Cd2Zn3Se5 [I-4m2]; Stillinger-Weber (force field); cell volume per atom 24.6 Å^3/atom
FePd₂Cu [P4/mmm, #123]; optPBE-vdW; cell volume per atom 14.0 Å^3/atom
ordered Al₀.₅In₀.₅N [P4̄m2, #115]; r²SCAN; compression modulus 173 GPa
Gd₂Si₂O₇ [C2/m, #12], at p = 20 GPa; r²SCAN (remark: without LO-TO splitting); highest-frequency Γ mode without LO–TO splitting 1064 cm⁻¹
Sn7Si [R3m]; HSEsol; cell volume per atom 32.1 Å^3/atom
Ba₆Bi₃IBr₂ [C2/m, #12]; PBEsol; lowest optical-branch frequency at the BZ center (negative for an imaginary mode) 38.40 cm⁻¹
Cs5H3F2 [C2/m], -1.2% biaxial strain in the (001) plane; r²SCAN; maximum first-shell bond length around cesium 3.174 Å; strain perpendicular to the (001) plane 0.854 %
SrO [P6₃mc, #186]; CAM-B3LYP; calculated energy gap 6.88 eV [expt.: SrO (Fm-3m): band gap = 5.8 eV]
hexagonal-diamond Ge [P63/mmc]; LDA (remark: without LO-TO splitting); highest-frequency Γ mode without LO–TO splitting 291 cm⁻¹ [expt.: highest zone-centre phonon = 299 cm⁻¹ (4-layer polytype, powder, Raman)]
VTi₂SiC₄ [P3m1, #156]; r²SCAN; cell volume per atom 11.9 Å^3/atom
Ca₃NF₃ [Pm3̄m, #221]; r²SCAN; E_f -3.10 eV/atom
2H-SnS₂ [P3̄m1, #164], -1.6% biaxial strain parallel to (101̄0); rVV10; cell volume per atom 23.0 Å^3/atom
Y2AgAuTe [P-6m2]; r²SCAN; single-crystal elastic constant C33 78.50 GPa; single-crystal elastic constant C44 1.23 GPa; Poisson's ratio from the Hill-averaged bulk and shear moduli 0.453; longitudinal sound speed in the polycrystalline material 3.152 km s⁻¹; transverse sound velocity v_t of the polycrystalline aggregate 0.921 km s⁻¹; Debye temperature from elastic wave velocities 104.6 K
LiO₂Cl [Cmcm, #63]; SevenNet-l3i5 (machine-learned potential) (remark: without LO-TO splitting); highest-frequency Γ mode without LO–TO splitting 809 cm⁻¹
ordered Mg₀.₂Hg₀.₈Se₀.₂Te₀.₈ [R3m, #160]; PBEsol (remark: without LO-TO splitting); highest-frequency Γ mode without LO–TO splitting 286 cm⁻¹
Ca₆Se₃TeS₂ [C2/m, #12]; PBEsol; cell volume per atom 25.3 Å^3/atom
Ge2Si2C [R3m], +2.4% biaxial strain in the (0001) plane, other dimensions held; LDA; DOS within ~0.2 eV of E_F 0.102 states/eV per atom; strain energy 12.71 meV per atom; direction-averaged in-plane stress σ_ip (positive for tension) 5.159 GPa
InPS₃ [C2/m, #12]; PET-OMAD-S+D3(BJ) (machine-learned potential) (remark: without LO-TO splitting); highest-frequency Γ mode without LO–TO splitting 424 cm⁻¹
Cs₂SeI₄ [I4/mmm, #139]; optB88-vdW; effective mass of electrons 0.53 m₀
Ba2HfSe4 [I4/mmm]; PBEsol+D3(BJ) (remark: without LO-TO splitting); highest-frequency Γ mode without LO–TO splitting 260 cm⁻¹
Pd₄Au [Immm, #71], +1% biaxial strain parallel to (010); PBEsol; DOS within ~0.2 eV of E_F 1.805 states/eV per atom; strain energy 1.036 meV per atom; direction-averaged in-plane stress σ_ip (positive for tension) 0.987 GPa
TlInS [Cmcm, #63], -0.8% biaxial strain parallel to (001); r²SCAN; maximum first-shell bond length around sulfur 2.590 Å; strain perpendicular to the (001) plane 0.095 %
Li₅AlO₄ [P2/m, #10]; PBEsol (remark: doubtful); hole effective mass (harmonic mean over directions) 1.880 m₀
In₄GaAlP₆ [P3m1, #156]; PET-OMAD-S+D3(BJ) (machine-learned potential); compression modulus 74 GPa